First-principles data

We ran hybrid DFT (HSE06) on half-Heusler TaCoSn (space group #216) and found that its volume is 17.0 Å3/atom. When Y6InAgZn4 (space group I4/mmm) is calculated with r2SCAN+SOC, the N(E) within ~0.4 eV of EF is 0.728 states/eV per atom. When MgZn5S4Se2 (space group #156) is calculated with DFT (PBEsol), the theoretical electronic band gap is 1.60 eV. We ran DFT (r2SCAN) on kesterite-type Cu2ZnSnSe4 (at a pressure of 1.5 GPa) and found that its lattice parameter a is 5.657 Å, its lattice constant c is 11.30 Å, its crystal density is 5.758 g/cm³, its mean nearest-neighbour (NN) spacing is 2.422 Å, its minimum first-shell coordination distance d_min of Sn is 2.570 Å and its maximum first-shell bond length around tin is 2.570 Å. As measured, Cu2ZnSnSe4 (I-4) at ambient pressure has a = 5.696, c = 11.385 Å (powder, XRD). As measured, Cu2ZnSnSe4 (tetragonal, I-4) has a density of 5.671 g/cm³ (single crystal, grown by Bridgman method, X-ray density). We ran OFR2 on MnSiO3 (space group R-3) and found that its magnetization M is 0.00 μB per atom. When Sc2S3 (space group #148) (at a pressure of 2 GPa) is calculated with DFT (PBEsol), the theoretical minimum vertical band gap is 1.551 eV. Experimentally, Sc2S3 (Fddd) at ambient pressure has a band gap of 2.8 eV. When HfMoSn2S8 (space group #12) (at a pressure of 2 GPa) is calculated with DFT (r2SCAN) (remark: without LO-TO splitting), the ω_max(Γ) is 347 1/cm. We ran DFT (r2SCAN) on Ag2SrSnCl6 (space group R3) and found that its lattice parameter a is 7.150 Å, its lattice constant c is 18.77 Å, its crystal density is 3.805 g/cm³, its mean nearest-neighbour (NN) spacing is 2.716 Å and its mean interatomic distance between silver and its 6 nearest neighbouring atoms is 2.783 Å. We ran DFT-LDA on VMoNbS6 (space group #8) (-2% (001) biaxial strain) and found that its volume is 16.2 Å3/atom. When CaMg2P2 (space group P-3m1) is calculated with PET-MAD-S 1.6 (machine-learned potential), the average κL at 300 K is 7.909 W/m·K, the lattice thermal conductivity perpendicular to the c axis at 300 K is 8.511 W/m·K, the lattice thermal conductivity κL along c at 300 K is 6.706 W/m·K and the isotropic average of the lattice thermal conductivity tensor at 300 K in the absence of isotopic disorder is 8.114 W/m·K. We ran PBEsol+D3(BJ) on PbZn3Se2Te2 (space group #8) and found that its volume is 27.4 Å3/atom. We ran DFT-LDA on orthorhombic Bi2SiO5 (space group #36) (remark: doubtful: it includes the strain energy of another functional's geometry) and found that its E_f is -2.19 eV atom⁻¹. When Ag2AlBS4 (space group #82) is calculated with DFT (PBEsol), the volume is 18.1 Å3/atom. We ran MS-PBEl on CaCu2Si2N (space group #139) and found that its volume is 14.9 Å3/atom. When Y2GeC (space group #166) is calculated with PET-OMat-S (machine-learned potential), the isotropic shear modulus μ (Hill approximation) is 45.44 GPa, the modulus of elasticity (Hill average) is 114.2 GPa, the c11 is 147.3 GPa, the c12 is 47.13 GPa, the c13 is 45.34 GPa and the c33 is 133.9 GPa. We ran DFT (PBEsol) on MgSiP2 (space group #33) and found that its theoretical electronic band gap is 1.73 eV. Measurements on MgSiP2 (I-42d) find a band gap of 2.2 eV. We ran DFT (r2SCAN) on La2FeZnO6 (space group #148) (at a pressure of 10 GPa) (remark: doubtful) and found that its volume is 11.3 Å3/atom. We ran optPBE-vdW on Sc4Zn3Ga (space group #166) and found that its volume is 18.9 Å3/atom. We ran vdW-DF2 on TaP (space group #109) (+0.8% (001) biaxial strain) and found that its theoretical electronic band gap is 0.00 eV. Measurements on unstrained TaP (I41md) find a band gap of 0 eV (metallic, no gap). We ran DFT (PBEsol) on NaTlCdTe2 (space group #12) and found that its bulk modulus B is 23 GPa. We ran r2SCAN+D3(BJ)+SOC on InGa2Al3Sb6 (space group #156) and found that its volume is 29.7 Å3/atom. We ran DFT (PBEsol) on LiNbO3-type MgTiO3 (+2% [11-20] uniaxial strain) and found that its min. optical phonon freq. at Γ (imag. as negative) is 234.3 1/cm, its average high-frequency dielectric constant is 5.152 and its direction-averaged n(0) is 2.270. As measured, unstrained MgTiO3 (geikielite (hexagonal), R-3) has a refractive index of 2.19 (mean index). When Ba2AuSi (space group R3m) is calculated with DFT (PBEsol), the ρ0λ averaged over transport directions is 25.89 10⁻¹⁶ Ω m², the ρ0λ within the basal plane is 21.86 10⁻¹⁶ Ω m², the c-axis resistivity–mean free path product is 41.03 10⁻¹⁶ Ω m² and the Poisson's ratio νH in the Hill approximation is 0.300. When AgRhCuSi (space group #216) (at the lattice parameters of IrRhCuSi) is calculated with DFT (PBEsol), the N(E) within ~0.2 eV of EF is 0.430 states/eV per atom, the average Fermi velocity is 7.505 10⁵ m/s, the polarization-averaged intraband plasma energy is 7.576 eV and the ρ0λ averaged over transport directions is 7.159 10⁻¹⁶ Ω m². When Cs3Br2Cl (space group #63) is calculated with DFT (r2SCAN), the mean interatomic distance between bromine and its 6 nearest neighbouring atoms is 3.637 Å. When Nb2Se (space group #129) is calculated with BEEF-vdW, the theoretical electronic band gap is 0.00 eV. We ran PET-OMat-S+D3(BJ) (machine-learned potential) on Bi3S3O2 (space group #139) (remark: without LO-TO splitting) and found that its ω_max(Γ) is 524 1/cm. We ran MACE-MPA-0 (machine-learned potential) on YHfIr2Al (space group #119) and found that its volume is 19.8 Å3/atom. We ran PET-MAD-S 1.6 (machine-learned potential) on omega-phase Ti (-1.5% [0001] uniaxial strain) (remark: without LO-TO splitting) and found that its ω_max(Γ) is 223 1/cm. When NbVAu8 (space group Cmmm) is calculated with DFT (PBEsol) (remark: without LO-TO splitting), the ω_max(Γ) is 225 1/cm. When fluorite-type NiSi2 (+3% [110] uniaxial strain, lateral dimensions fixed) is calculated with vdW-DF2, the theoretical electronic band gap is 0.00 eV. When PbGe7 (space group I-42m) is calculated with PET-OMAD-S (machine-learned potential), the c44 is 37.58 GPa, the Poisson's ratio νH in the Hill approximation is 0.272, the polycrystalline longitudinal sound velocity is 3.976 km/s, the S-wave velocity of the polycrystalline material is 2.224 km/s and the Debye temperature ΘD from the average sound velocity is 252.8 K.